DFT results

HISS run on C4MoNb2W (space group P3m1) finished: calculated band gap = 0.00 eV
DFT-r2SCAN run on AuIn2Pd, (110)-cut slab, about 12 Å thick, with Cu for the outermost In finished: calculated band gap = 0.00 eV
DFT-HSE06 run on Ba2AuP (space group Fm-3m), (110) surface, 8.3 Å film finished: calculated band gap = 0.67 eV
HSE12s run on SrGeTeO6 (space group P312) finished: calculated band gap = 5.61 eV
HSE12s run on Mo13V2 (space group P-1), (110)-oriented surface, 8.3 Å film finished: calculated band gap = 0.00 eV
rMS-RPBEl run on RhSrZn, (100)-cut slab, about 9 Å thick (on the ordered crystal's own axes) finished: calculated band gap = 0.00 eV
DFT-HSE06 run on NiPdSnZr (space group F-43m) finished: calculated band gap = 0.00 eV
DFT-r2SCAN run on MgPb2SSe2 (space group Imm2), (100)-oriented surface, 10.2 Å film finished: calculated band gap = 0.43 eV
HSE03 run on Cs2I6Th (space group Fm-3m), (111)-oriented surface, 13.7 Å film finished: calculated band gap = 3.93 eV
DFT (LDA) run on CoGeSc, (10-10)-cut slab, about 11 Å thick (on the ordered crystal's own axes), with Y for the outermost Sc finished: calculated band gap = 0.00 eV
DFT-PBEsol run on Br3ClGeRb2 (space group Immm), (100)-oriented surface, 12.9 Å film finished: calculated band gap = 1.43 eV
HSE03 run on CdMgS3Zn (space group P63mc) finished: calculated band gap = 2.62 eV
HISS+SOC run on Co2NiTe6 (space group P-31m), 2D sheet, 2 layers finished: calculated band gap = 0.00 eV
DFT-HSE06 run on famatinite-type Ga3InN4, (100)-oriented surface, 9.3 Å film finished: calculated band gap = 1.50 eV; vs observed: In0.25Ga0.75N (alloy, wurtzite, P63mc): band gap 2.71 eV (film, spectroscopic ellipsometry)
r²SCAN+rVV10 run on MnTi2V2 (space group I4/mmm), (110)-oriented surface, 4.3 Å film (remark: doubtful) finished: calculated band gap = 0.00 eV
DFT-HSE06 run on Ni3Fe (space group P4/nmm), (100) surface, 4.9 Å film finished: calculated band gap = 0.00 eV
DFT (LDA) run on Se10TaV3 (space group Pm) finished: calculated band gap = 0.22 eV
mBEEF run on NaAg2Bi3ZrS8 (space group C2/m) finished: calculated band gap = 1.23 eV
HISS run on In3Se4 (space group C2/m), (010)-oriented surface, 9.9 Å film (remark: doubtful: a missing or small moment may come from starting with too little spin, or none) finished: calculated band gap = 0.00 eV; vs observed: In3Se4 (phase not stated): optical gap 0.55 eV (approximate, self-doped n-type)
rev-vdW-DF2 run on Bi2CaCdN2Sr4 (space group P4/mmm) finished: calculated band gap = 0.00 eV
DFT-PBEsol run on Ag2In (space group Pnma), (010)-oriented surface, 6.3 Å film finished: calculated band gap = 0.00 eV
DFT-HSE06 run on YbIn3 (space group Pm-3m), (111) surface, 10.5 Å film finished: calculated band gap = 0.00 eV
DFT-HSE06 run on Al3Cu8 (space group C2/m) finished: calculated band gap = 0.00 eV
DFT-HSE06 run on La2Ag3Ni (space group Pmm2) finished: calculated band gap = 0.00 eV
vdW-DF-C09 run on AlCu (space group P21/m), (010) surface, 10.0 Å film finished: calculated band gap = 0.00 eV; vs observed: bulk AlCu (C2/m): band gap 0 eV (metallic, no gap)
DFT-HSE06 run on CuK2O2, (110)-cut slab, about 11 Å thick (on the ordered crystal's own axes), with Ni for the outermost Cu (remark: doubtful) finished: calculated band gap = 2.13 eV
DFT-HSE06 run on SnTe4Y2 (space group C2/m) finished: calculated band gap = 0.93 eV
DFT-HSE06 run on Al6P5Sb (space group C2), (100) surface, 5.9 Å film finished: calculated band gap = 0.72 eV
DFT-r2SCAN run on Ca2O3Zn (space group Immm) finished: calculated band gap = 3.46 eV
HSEsol run on Rh5In6 (space group Immm), (001) surface, 13.6 Å film finished: calculated band gap = 0.00 eV
DFT-HSE06 run on Ru2V5 (space group C2/m), (001)-oriented surface, 13.1 Å film finished: calculated band gap = 0.00 eV
optB86b-vdW run on AgCuSn (space group F-43m), (110)-oriented surface, 6.4 Å film finished: calculated band gap = 0.00 eV